Calculated properties

According to r2SCAN+rVV10, Fe2Pd4SeS3 (space group Cm) has a ΔEf of -0.31 eV atom⁻¹.

As measured, unstrained TaCo2Al (Fm-3m) has an ordered moment of 0.75 μB (for Co). According to r2SCAN meta-GGA, intermetallic TaCo2Al (space group Fm-3m) ((001) plane strained biaxially by +1%, remaining dimensions unchanged) has a D(E) averaged from about 0.2 eV below to about 0.2 eV above EF of 0.205 states/eV per atom, an average band velocity magnitude at EF of 4.836 10⁵ m/s, a spin polarisation of the electronic states near the Fermi level of 100 %, a maximum atom-resolved spin moment of 1.179 Bohr magnetons, a total energy per atom referenced to zero strain of 3.724 meV per atom and an average in-plane stress (tensile positive) of 4.658 GPa.

According to rVV10, Cu2MnGeS4 (space group I-42m) ((001) plane strained biaxially by +2%, remaining dimensions unchanged) has a net magnetization of 0.62 μB/atom.

According to GGA-PBEsol, intermetallic La2Y3PdPt (space group P-1) (biaxially strained by -0.75% in the (001) plane) has a theoretical band gap Eg of 0.00 eV.